Computed values

beta-Sn, (001) surface plane, 11.1 Å thin film by r2SCAN+rVV10 -> work function 4.23 eV [observed: Sn (β (white), I41/amd): work function = 4.42 eV (photoelectric)]
VSi2 [Fddd], (001) surface, 6.2 Å film by DFT-LDA -> work function 4.43 eV [observed: VSi2 (P6222): work function = 3.2 eV (298 K)]
TiSeTe [P3m1], freestanding sheet, 5 monolayers by rev-vdW-DF2 -> density of states within about 0.2 eV of the Fermi level 0.384 states/eV per atom
Sc3Al2N5 [I4/mmm] by PET-OMat-S (machine-learned potential) -> volume 10.5 Å³ per atom
Ge₂Si₃ [C2/m] by DFT (PBE) -> lattice constant a 6.840 Å, lattice constant b 3.951 Å, lattice constant c 16.27 Å
WMoS2Se2 [Pm], sheet, 2 layers by PET-OMAD-S+D3(BJ) (machine-learned potential) -> cleavage energy 0.92 J/m²
In3P2As [P3m1], neutral As vacancy, 24-atom cell by DFT (PBE) (remark: doubtful: the moment doesn't fit the electron count, so bands are partly filled on this k-mesh) -> net spin moment of the cell 0.543 μB, largest spin moment on one atom 0.055 μB
Co3NiGeSi3 [R3], Ga substituting for Ge, 1 in 4 by DFT (PBEsol) -> density of states within about 0.4 eV of the Fermi level 0.327 states/eV per atom
ThCr2Si2-type Pd₂BaAs₂ [I4/mmm], neutral Ba-site vacancy (V_Ba), 25-atom supercell, referenced to the pure elements by MACE-MPA-0 (machine-learned potential) -> defect formation energy 3.42 eV
cinnabar HgTe [P3₁21], (101̄0) surface plane, 10.9 Å thin film by HSE06@PBE -> ionization potential 5.52 eV [observed: HgTe (F-43m): ionisation energy = 5.5 eV (photoelectric threshold)]
B4N2AsP [P1] by DFT (PBEsol) -> lattice constant a 3.278 Å, lattice constant b 5.083 Å, lattice constant c 5.507 Å
Mg3ZnO4 [Pm-3m], neutral O vacancy (next to 4 Mg and 2 Zn), 32-atom cell by PBE0 -> calculated widest gap near the Fermi level 3.860 eV, calculated gap between filled and empty levels 3.860 eV
TiO₂(B), (100) surface plane, 5.8 Å thin film by r2SCAN meta-GGA -> ionization potential 8.26 eV [observed: TiO2 (anatase, I41/amd): ionisation energy = 7.3 eV (valence band maximum relative to vacuum)]
GaNaSe₂ [I4/mcm] by optB88-vdW (remark: doubtful: it includes the strain energy of another functional's geometry) -> energy of formation -0.93 eV per atom
Sn₃SeTe₂ [P3̄m1], (101̄0) surface plane, 3.8 Å thin film by DFT (PBEsol) -> work function 4.31 eV
GaTeCl, freestanding sheet by r2SCAN meta-GGA -> electron affinity 4.15 eV
Pb₂SeTe [P1̄], Sb substituting for Se (Sb_Se), substitution level 1/8 by r2SCAN meta-GGA -> calculated widest gap near the Fermi level 0.771 eV, calculated gap between filled and empty levels 0.000 eV [observed: undoped PbSe0.5Te0.5 (alloy, Fm-3m): band gap = 0.3 eV (300 K, optical gap)]
NbTiCN [C2/m] by DFT (PBEsol) -> elastic Debye temperature 816.3 K
rock-salt BaS, neutral interstitial O (Oᵢ), 32-atom supercell by MS2 -> calculated widest gap near the Fermi level 2.582 eV, calculated gap between filled and empty levels 2.582 eV [observed: undoped BaS (rock salt, Fm-3m): band gap = 3.78 eV (indirect)]
GaAl3 [Cmmm], Hg substituting for Al (next to 8 Al and 4 Ga), 1 in 24 by DFT (PBEsol) -> substitution energy 0.39 eV
Co₂RuTa [P4/mmm], neutral Ru antisite on the Ta site (Ru_Ta), 32-atom supercell, referenced to the pure elements by MS2 (remark: doubtful: it includes the strain energy of another functional's geometry) -> defect formation energy 1.99 eV
CdMg₄O₅ [Immm], (010) surface plane, 4.4 Å thin film by PET-OMat-S (machine-learned potential) -> surface energy 0.69 J/m²
TaNb3P4 [C2] by MACE-MPA-0 (machine-learned potential) -> bulk modulus 208 GPa
Al₆Ca₄O₁₃ [I4̄3m], neutral O-site vacancy (V_O) (4-fold site), 46-atom supercell, referenced to the pure elements by MACE-MPA-0 (machine-learned potential) -> defect formation energy 6.73 eV